Formula, Symmetry, System, Method, Remark, Result, measured
GaAlCO, "P3m1, trigonal", uniaxially strained by +2.4% along [0001], LAK, -, average DOS within approximately ±0.2 eV of the Fermi level 0.051 states/eV per atom, -
SnO2, "P6222, hexagonal", -, r2SCAN meta-GGA, without LO-TO splitting, ω_max(Γ) 923 cm-1, SnO2 (P42/mnm): highest zone-centre phonon = 781 cm⁻¹ (Raman)
ordered W0.75Mo0.25O3, "P4, tetragonal", -2% isotropic strain within the (100) plane, GGA-PBEsol, -, total energy per atom referenced to zero strain 6.601 meV/atom; average of the two in-plane principal stresses (tension taken as positive) -4.193 GPa, -
YMn3Nb3Ge6, "P6mm, hexagonal", -, optB86b-vdW, -, net magnetic moment μ 0.45 μ_B/atom, -
BaCu2O2, "I41/amd, tetragonal", -, PW91, -, calculated E_g (direct) 1.429 eV, -
ZnScGaC2, "P-4m2, tetragonal", -, SevenNet-0 (machine-learned potential), -, Voigt–Reuss–Hill shear modulus 48.02 GPa; aggregate Young's modulus Y (VRH) 129.2 GPa; C11 183.6 GPa; C12 163.3 GPa; C13 83.64 GPa; C33 226.6 GPa, -
InGaSSe, -, two-dimensional crystal, PET-MAD-S 1.6 (machine-learned potential), -, average two-dimensional elastic modulus E_2D 61.89 N/m, -
Ca3Ga8, "Immm, orthorhombic", -, PET-OMat-S (machine-learned potential), -, mean atomic volume 22.2 Å3/atom, -
ordered Ge1.5Si1.5N4, "C2, monoclinic", -, GGA-PBEsol, -, m_e* 0.37 m_e, -
PbO, -, "two-dimensional crystal, ε_xx = +2%, other strain components zero, x ∥ shortest lattice vector", PBE0@PBE, -, valence band maximum below the vacuum level 6.14 eV, -
FeVO4, "Cmcm, orthorhombic", "[001], [010] shear strain component = +2.25%", r²SCAN0, not the ground state, calculated VBM–CBM gap 4.09 eV, unstrained FeVO4 (P-1): optical gap = 2.1 eV
Ta2WGe6, "C222, orthorhombic", uniaxially strained by -1.5% along [100], DFT-LDA, -, average DOS within approximately ±0.2 eV of the Fermi level 0.315 states/eV per atom, -
Sr2SnS4, "Ama2, orthorhombic", uniaxially strained by -2% along [100], r2SCAN meta-GGA, -, mean atomic volume 27.2 Å3/atom, unstrained Sr2SnS4 (Ama2): volume = 26.61 Å³/atom (diffraction)
Cu2Cd3P10, "R3m, rhombohedral", uniaxially strained by +0.5% along [1-100], GGA-PBE, doubtful, m_e* 0.23 m_e, -
Ta2PSbS2, "Cm, monoclinic", -, AM05, -, bulk modulus K 89 GPa, -
Pt8Bi2Te, P4/mmm, at 3 GPa, GGA-PBEsol, -, average DOS within approximately ±0.4 eV of the Fermi level 0.421 states/eV per atom, -